DFT results

compound; space group; case; theory; remark; computed E_gap [eV]; expt.
orthorhombic ordered W0.5Mo0.5S2; No. 25; -; HSE06 hybrid DFT; -; 1.78; W0.5Mo0.5S2 (alloy, P63/mmc): band gap = 1.4 eV (photoluminescence at ambient conditions)
InCrO3; R-3; -; r²SCAN+U; -; 2.30; -
LiBi3O4Br2; Amm2; -; r2SCAN meta-GGA; -; 2.84; -
RaZrO3; Pm-3m; -; GW (G0W0@r²SCAN); -; 5.11; -
K3TbCl6; R3; -; HSE06 hybrid DFT; 4f levels left out; 6.79; -
Na3POS3; Cmc21; -; r²SCAN+rVV10; -; 3.43; -
trigonal AgLi2F3; No. 164; -; HSE06 hybrid DFT; -; 3.92; -
hexagonal Be3FeTi3Si2; No. 189; non-spin-polarized; r2SCAN meta-GGA; -; 0.00; -
tetragonal SnHg2Se4; No. 82; -; HSE06 hybrid DFT; -; 0.88; -
tetragonal AlInCdTe4; No. 82; -; GW (G0W0@r²SCAN); -; 2.45; -
tetragonal BiRb; No. 123; -; vdW-DF-cx; -; 0.00; -
RbScCl4; Cmcm; -; HSE06 hybrid DFT; -; 4.40; -
tetragonal SnScCs; No. 129; -; HSE06 hybrid DFT; -; 1.23; -
hexagonal SbBr3; No. 173; -; HSE06 hybrid DFT; -; 3.60; -
monoclinic Be8Sc3P8; No. 12; -; r2SCAN meta-GGA; -; 0.00; -
rhombohedral AgLiBr2; No. 166; -; r2SCAN meta-GGA; -; 2.90; -
NdRu2Ir2B4; P42; -; r²SCAN+rVV10; 4f levels left out; 0.00; -
Ti3IrB4; Pmmm; -; r2SCAN meta-GGA; -; 0.00; -
trigonal Cu3TeI; No. 164; -; HSE06 hybrid DFT; -; 0.13; -
trigonal AlGa2Se3Br2; No. 164; -; r²SCAN+D4; -; 0.82; -
tetragonal AlTlNa2S4; No. 82; -; DD-r²SCANH with spin-orbit coupling; -; 3.80; -
tetragonal AlPd6Se2; No. 107; -; r2SCAN meta-GGA; -; 0.00; -
rhombohedral KTaB2O6; No. 148; -; DD-r²SCANH with spin-orbit coupling; -; 6.87; -
trigonal Cu2Te; No. 164; -; HSE06 hybrid DFT; -; 0.00; Cu2Te (phase not stated): optical gap = 1.08 eV
tetragonal HfUC2; No. 123; -; r2SCAN meta-GGA; -; 0.00; -
orthorhombic Al2CO; No. 33; -; HSE06 hybrid DFT; -; 3.93; -
BaCN2; Pnma; -; HSE06 hybrid DFT; -; 4.52; -
Sn2P2Se6; Pc; -; DD-RSH-CAM with spin-orbit coupling; -; 2.00; band gap = 2.0 eV (77 K)
NaLiI2; Pmn21; -; HSE06 hybrid DFT; -; 4.58; -
cubic ThSe2; No. 225; -; r2SCAN meta-GGA; -; 2.36; -
monoclinic VTiNaO5; No. 9; -; r2SCAN meta-GGA; -; 2.91; -
NaGe2HO; P-3m1; -; HSE06 hybrid DFT; -; 1.22; -